Q: What does PBEsol give for Pd2Au [Immm]?
A: The theoretical energy gap is 0.00 eV.

Q: What does PET-MAD-S 1.6 (machine-learned potential) give for RuZr2NbN4 [Cmmm] (remark: without LO-TO splitting)?
A: The highest-frequency Γ mode without LO–TO splitting is 563 1/cm.

Task: estimate the GW (G0W0 from PBE) result for scandium nitride [P63/mmc] (biaxial ε∥ = -1.5%, (0001) plane).
Answer: theoretical energy gap 1.44 eV
Experimentally, unstrained ScN (Fm-3m) has a band gap of 0.9 eV.

Task: estimate the r2SCAN result for ordered Ta0.5Nb0.5HfSi2 [Pmmm].
Answer: E_form -0.35 eV/atom

Task: estimate the MACE-MPA-0 (machine-learned potential) result for InSnTe2 [P4/mmm] (biaxial ε∥ = +1%, (001) plane).
Answer: E_strain 1.612 meV per atom and mean in-plane normal stress in the tension-positive convention 0.785 GPa

Task: estimate the HSEsol result for Sr2TiSnO6 [P4/mmm].
Answer: theoretical minimum direct band gap 3.726 eV

Q: What does PBEsol give for ordered Sn0.5GeSi1.5N4 [C2] (biaxial ε∥ = -1%, (001) plane)?
A: The conduction-band effective mass is 0.32 m0.

Q: What does MACE-MPA-0 (machine-learned potential) give for ordered Sn0.5Ge0.5Se0.5Te0.5 [R3m] ([0001] axis strained uniaxially by +1%)?
A: The E_strain is 0.134 meV per atom and the σ (uniaxial, tension positive) is 0.150 GPa.

Task: estimate the PBE result for titanium dioxide(B) [C2/m] ([001] axis strained uniaxially by +1.2%).
Answer: cell volume per atom 12.3 Å^3/atom
Measurements on unstrained TiO2 (P42/mnm) find a volume of 10.39 Å³/atom (diffraction).

Q: What does rev-vdW-DF2 give for MoReS4 [P-6m2]?
A: The density of states N(E) averaged over approximately EF ± 0.2 eV is 0.585 states/eV per atom, the spin polarisation near the Fermi level is 9.37 % and the maximum site-projected spin moment is 0.250 μB.

Q: What does r²SCAN+D3(BJ) give for cubic gallium nitride (at 4 gigapascals)?
A: The cell volume per atom is 11.4 Å^3/atom.
In experiments on GaN (P63mc) at ambient pressure, the volume is 11.52 Å³/atom (diffraction).

Q: What does PBEsol give for chalcopyrite CuBS2?
A: The conduction-band effective mass is 0.42 m0.